DFT results

crystal; space group; theory; remark; ΔE_f [eV per atom]; observed
Zn₆STe₅; P3m1; PET-OMat-S (machine-learned potential); -; -0.49; -
TiMnIr₆; P6̄m2; OFR2; doubtful; -0.43; -
Fe₂In; P3̄m1; hybrid DFT (HSE06); -; 0.11; -
Ta4SnC2As; P-6m2; PET-OMat-S (machine-learned potential); -; -0.50; -
K₂LiAs; Cmcm; WC; -; -0.53; -
C₄H₆O₂S₂; P1̄; rVV10; -; -0.42; -
Mo2CrTiN4; P-3m1; BLYP; -; -0.86; -
Ag₃MnF₇; Cm; DFT (PBEsol); -; -1.57; -
Nb₅AlC₂; P6̄m2; vdW-DF2; -; -0.39; -
Ba₅Sb₂OTe; P4/mmm; hybrid DFT (HSE06); -; -1.74; -
TaNb3As2Bi2; Cm; DFT (LDA); doubtful: it includes the strain energy of another functional's geometry; -0.14; -
ordered Hf₀.₂₅Zr₀.₇₅P; P6̄m2; DFT (r2SCAN); -; -1.53; -
HgTl4P4Te; R3m; MACE-MPA-0 (machine-learned potential); -; 0.15; -
TiPd₃; I4/mmm; DFT (PBEsol); -; -0.63; TiPd3 (P63/mmc): formation enthalpy = -260 kJ/mol, or -0.674 eV per atom
Zr4C2TeSe; P-6m2; DFT (PBEsol); -; -1.17; -
Sc₃In₂Al₂N₇; R3m; hybrid DFT (HSE06); -; -1.11; -
MoIr₃Pt₄; I4/mmm; PET-OMat-S (machine-learned potential); -; -0.07; -
trititanium aluminide; Pm3̄n; PET-MAD-S 1.6 (machine-learned potential); -; -0.20; Ti3Al (P63/mmc): formation enthalpy = -23.5 kcal/mol (298 K)
MgTl₂CdF₆; P4/mmm; DFT (LDA); doubtful: it includes the strain energy of another functional's geometry; -2.53; -
ordered InSb₀.₅As₀.₅; P6̄m2; DFT (LDA); doubtful: it includes the strain energy of another functional's geometry; 0.01; -
WMo₂S₂Se₄; Cm; PET-OMAD-S+D3(BJ) (machine-learned potential); -; -0.80; -
TiCu2; Cmmm; DFT (PBEsol); -; 0.01; -
Zr₅Sn₂C₃; R3̄m; vdW-DF3-opt1; doubtful: it includes the strain energy of another functional's geometry; -0.94; -
HfBi; P2₁3; vdW-DF-cx; doubtful: it includes the strain energy of another functional's geometry; -0.25; -